According to LDA, ClNaO6Ra2 in Fm-3m (remark: doubtful) has a directionally averaged hole effective mass (harmonic mean) of 2.972 m_e. At the SevenNet-0 (machine-learned potential) level, GeInSbTe3 in P3m1 shows a lowest Γ-point phonon frequency excluding acoustic modes (imaginary reported as negative) of 31.56 cm^-1. At the HISS level, BiLi3Te4 in Cmmm shows an electronic density of states near the Fermi level (within about 0.2 eV) of 0.146 states/eV per atom. According to OFR2, NiRhSi4 in R-3m has a volume per atom of 14.0 Å^3/atom. At the WC level, L12 Pt3V (uniaxial strain ε = -1.5% along [001]) shows a net magnetic moment μ of 0.32 μ_B/atom. In the lab, unstrained Pt3V (Cu3Au type, Pm-3m) shows a saturation moment per atom of 0.0253 μB (atomically ordered). At the AM05 level, LiBrF6 in R-3m (remark: doubtful: it includes the strain energy of another functional's geometry) shows an E_form of -1.37 eV atom⁻¹. According to HSE12s, Bi2Ca2O2Pb3 in P-4m2 has a lowest Γ-point phonon frequency excluding acoustic modes (imaginary reported as negative) of -109.2 cm^-1. At the MS-B86bl level, NaO8ScW2 in I-4 shows an E_form of -2.26 eV atom⁻¹. At the PET-OMAD-S (machine-learned potential) level, LaSiZn in P-6m2 (remark: without LO-TO splitting) shows a highest Γ-point phonon frequency of 320 cm^-1. According to LDA, CdFeRhSc in F-43m has a net magnetic moment μ of 0.42 μ_B/atom. At the PBEsol level, As2CaZn2 in P-3m1 (-1% (0001) biaxial strain) shows a lattice parameter a of 4.083 angstrom, a lattice parameter c of 6.954 angstrom, a calculated density of 5.303 g/cm^3, a nearest-neighbor distance averaged over all atoms of 2.581 angstrom, a minimum first-shell coordination distance d_min of Zn of 2.486 angstrom and a maximum distance from Zn to its first-shell neighbors of 2.588 angstrom. Experimentally, unstrained As2CaZn2 (CaAl2Si2 type, P-3m1) has a density of 5.06 g/cm³ (X-ray density, X-ray diffraction). Experimentally, unstrained As2CaZn2 (P-3m1) has a = 4.162, c = 7.01 Å (diffraction). At the Stillinger-Weber (force field) level, ordered HgSe0.5Te0.5 in P3m1 shows a lowest Γ-point phonon frequency excluding acoustic modes (imaginary reported as negative) of 27.94 cm^-1. According to r2SCAN, O2Si in P2_1 (under an applied pressure of 4 GPa) (remark: without LO-TO splitting) has a highest Γ-point phonon frequency of 1277 cm^-1. In the lab, O2Si (rutile (stishovite), P42/mnm) at ambient pressure shows a highest zone-centre phonon of 967 cm⁻¹ (Raman scattering). At the MACE-MPA-0 (machine-learned potential) level, AsCuS in P-3m1 (-2.4% biaxial strain parallel to (10-10), zero out-of-plane strain) shows a lowest Γ-point phonon frequency excluding acoustic modes (imaginary reported as negative) of 40.20 cm^-1. At the HSE06 level, Cs2SnCl4Br2 in I4/mmm shows a computed band gap of 3.48 eV. According to HISS, Sr3LaFe4C4 in I4mm has an electronic density of states near the Fermi level (within about 0.4 eV) of 0.365 states/eV per atom. According to r2SCAN, Au3SiSr2 in R-3m has a lowest Γ-point phonon frequency excluding acoustic modes (imaginary reported as negative) of 27.97 cm^-1. According to PBEsol, CdCu2S4Si in Pc has a compression modulus of 83 GPa. According to r2SCAN, Ga2AlN2Sb in P3m1 has a volume per atom of 16.5 Å^3/atom. At the PET-OMat-S (machine-learned potential) level, Au3Ta in P6_3/mmc shows a volume per atom of 17.9 Å^3/atom. At the PET-OMAD-S (machine-learned potential) level, MoNb2TaW2 in Amm2 shows a lowest Γ-point phonon frequency excluding acoustic modes (imaginary reported as negative) of 112.9 cm^-1. According to rSCAN, CsKLi2S2 in P4mm (on the lattice of CsKLi2Se2) has a computed band gap of 2.70 eV. At the HSE06 level, Ba2MgS2Br2 in I4/mmm (+2% biaxial strain in the (100) plane) shows a computed band gap of 3.33 eV. At the GW (G0W0@PBE) level, AsGa3P2 in P3m1 (-2.25% (0001) biaxial strain) shows a computed band gap of 1.60 eV.